Computed values

Calculations on Pt with DFT (PBE) yield a volume of 15.6 A^3/atom. Measurements on it find a volume of 15.09 Å³/atom (diffraction).

With DFT-LDA, we obtain for tetragonal VNbO$_4$ in I$\bar{4}$m2, No. 119 an electronic density of states near the Fermi level (within about 0.2 eV) of 0.590 states/eV per atom, a spin polarization ratio near the Fermi energy of 90.07 % and a largest on-site spin moment of 1.601 μB.

With DFT (PBEsol), we obtain for hexagonal HfTi$_3$AlN$_3$ in P$\bar{6}$m2, No. 187 (-1% uniaxial strain along [11-20]) a unit-cell parameter a of 3.026 Å, a unit-cell parameter c of 23.60 Å, a calculated density of 6.983 g cm⁻³, an average distance from each atom to its closest neighbor of 2.190 Å, a shortest Hf–neighbor distance in the first coordination shell of 2.186 Å and a first-shell Hf bond distance (max.) of 2.215 Å.

Calculations on cubic ordered Hf$_{0.25}$Zr$_{0.75}$Se$_2$ in P$\bar{4}$3m, No. 215 with r2SCAN meta-GGA (remark: doubtful) yield a hole effective mass m$_h$* harmonically averaged over directions of 0.547 m0.

With r2SCAN+D3(BJ)-ATM, we obtain for wurtzite AlP (+3% uniaxial strain along [1-100]) a static dielectric constant of 9.7. In experiments on unstrained AlP (F-43m), the static permittivity is 9.8 (compilation).

With LAK, we obtain for W2CoAl5 in P4/mmm a calculated bandgap energy of 0.00 eV.

Calculations on monoclinic ScGa$_3$O$_6$ in Cm, No. 8 (+1% biaxial strain in the (001) plane) with DFT (PBEsol) yield a first-shell O bond distance (max.) of 2.169 Å and an out-of-plane strain ε$_⊥$ for the (001) orientation of -0.623 %.

Calculations on rhombohedral Sn$_2$C$_3$ in R3m, No. 160 with rev-vdW-DF2 yield an E$_{form}$ of 1.18 eV/atom.

With HSE06 hybrid DFT, we obtain for monoclinic ordered In$_{0.5}$Al$_{0.5}$As$_{0.5}$Sb$_{0.25}$P$_{0.25}$ in Pm, No. 6 (+2% biaxial strain in the (100) plane, other dimensions held) a calculated bandgap energy of 0.87 eV.

With rev-vdW-DF2, we obtain for orthorhombic TiTa in Cmmm, No. 65 an electronic density of states near the Fermi level (within about 0.2 eV) of 1.781 states/eV per atom, an average Fermi velocity of 3.550 10⁵ m/s and a relative total energy (P$\bar{6}$m2 phase taken as zero) of -94.53 meV atom⁻¹.

Calculations on Ta3WMo4N4 in P4mm with DFT-LDA yield a calculated bandgap energy of 0.00 eV.

With PET-OMat-S+D3(BJ) (machine-learned potential), we obtain for CsSnF3 in Pm-3m a lowest optical-branch frequency at the BZ center (negative for an imaginary mode) of -162.5 cm⁻¹.

Calculations on orthorhombic ordered Ta$_{0.5}$Nb$_{0.5}$N in Pmma, No. 51 with DFT (PBE) yield an electronic density of states near the Fermi level (within about 0.2 eV) of 0.186 states/eV per atom.

Calculations on α-Sr$_2$CrO$_4$ with DFT (PBEsol) yield a calculated bandgap energy of 0.00 eV. Measurements on Sr2CrO4 (I4/mmm) find a band gap of 0.3 eV (film, in-plane optical conductivity).

With r2SCAN+rVV10, we obtain for monoclinic Sn$_4$GeSi$_7$ in Cm, No. 8 an electronic density of states near the Fermi level (within about 0.4 eV) of 0.111 states/eV per atom.

With r2SCAN+rVV10, we obtain for monoclinic WTi$_3$Si$_3$Ge in Pm, No. 6 (-1.2% biaxial strain in the (001) plane) an electronic density of states near the Fermi level (within about 0.2 eV) of 0.426 states/eV per atom.

With r2SCAN meta-GGA, we obtain for monoclinic HfZr$_5$C$_3$N$_3$ in Cm, No. 8 (on the lattice of HfTi5C3N3) an average distance from each atom to its closest neighbor of 2.164 Å and an average distance from the Zr site to its 6 nearest neighbors of 2.173 Å.

Calculations on monoclinic Cd$_3$HgZn$_2$S$_6$ in Cm, No. 8 (+1.2% uniaxial strain along [100]) with RPBE yield a calculated bandgap energy of 1.26 eV.

With PET-MAD-S 1.6 (machine-learned potential), we obtain for V2CP in P4/mmm a lowest optical-branch frequency at the BZ center (negative for an imaginary mode) of -187.3 cm⁻¹.

With DFT (PBEsol), we obtain for rhombohedral ordered TiTa$_{0.5}$Nb$_{0.5}$Co$_4$ in R3m, No. 160 an electronic density of states near the Fermi level (within about 0.4 eV) of 1.398 states/eV per atom.

Calculations on Sr2HfZrO6 in Pmm2 with optB88-vdW (remark: doubtful) yield a calculated minimum vertical band gap of 3.721 eV.

Calculations on monoclinic Mn$_3$CoCu$_2$Al$_6$ in P2/m, No. 10 (at 4.5 GPa) with SevenNet-0 (machine-learned potential) yield a volume of 12.4 A^3/atom.

Calculations on rhombohedral CdSnO$_3$ in R32, No. 155 (-1.6% biaxial strain in the (11-20) plane) with DFT (PBEsol) yield an out-of-plane strain ε$_⊥$ for the (11$\bar{2}$0) orientation of 1.661 %.

With PET-OMat-S (machine-learned potential), we obtain for rhombohedral ordered BAl$_{0.5}$Ga$_{0.5}$O$_3$ in R$\bar{3}$, No. 148 (at 15 GPa) a volume of 8.0 A^3/atom.

Calculations on tetragonal ScTaGe$_2$Te$_2$ in P4mm, No. 99 with DFT (PBE) yield a volume of 21.3 A^3/atom.

Calculations on rhombohedral ZrTaC$_2$ in R$\bar{3}$m, No. 166 with PET-OMat-S (machine-learned potential) yield an E$_{form}$ of -0.81 eV/atom.

Calculations on hexagonal BaVS$_3$ in P6$_3$/mmc, No. 194 (on the lattice of BaHfS3) with vdW-DF-cx yield a net magnetization of 0.20 μB per atom.

Calculations on orthorhombic ordered Si$_{0.5}$Ge$_{0.5}$C$_7$ in Imm2, No. 44 with DFT (PBE) yield a unit-cell parameter a of 5.374 Å, a unit-cell edge length b of 5.455 Å, a unit-cell parameter c of 7.763 Å, a calculated density of 3.924 g cm⁻³, an average distance from each atom to its closest neighbor of 1.600 Å and a shortest C–neighbor distance in the first coordination shell of 1.521 Å.

Calculations on WP in P63mc with RPBE (remark: doubtful: it includes the strain energy of another functional's geometry) yield an E$_{form}$ of 0.17 eV/atom.

With DFT (PBE), we obtain for TaFe in Cmmm an electronic density of states near the Fermi level (within about 0.4 eV) of 0.811 states/eV per atom and a largest on-site spin moment of 1.828 μB.

Calculations on Ir2Pd in I4/mmm (-3% uniaxial strain along [001]) with PET-MAD-S 1.6 (machine-learned potential) (remark: without LO-TO splitting) yield a highest phonon wavenumber at q = 0 (without LO–TO splitting) of 202 cm⁻¹.

Calculations on trigonal ordered In$_{1.5}$Al$_{0.5}$NP in P3m1, No. 156 with DFT (PBE) yield an electronic density of states near the Fermi level (within about 0.2 eV) of 0.138 states/eV per atom.